Cr1 Ge1 Zr1 (space group No. 189), (10-10) slab, 5.8 Å film by HSE06 => theoretical band gap 0.00 eV
Ba4 In1 O1, film with its surfaces parallel to the (001) planes, about 9 Å thick (on the ordered crystal's own axes) by rev-vdW-DF2 => theoretical band gap 0.00 eV
O6 Pt2 Sn1 (space group No. 12), freestanding sheet, 1 layer by HSE06+D3 => theoretical band gap 3.50 eV
Sb2 Se1 Te2 (space group No. 10) by HSE06+D3 => theoretical band gap 0.48 eV [lab value: Sb2 Se1 Te2 (alloy, R-3m): band gap = 0.42 eV (98 K, FTIR)]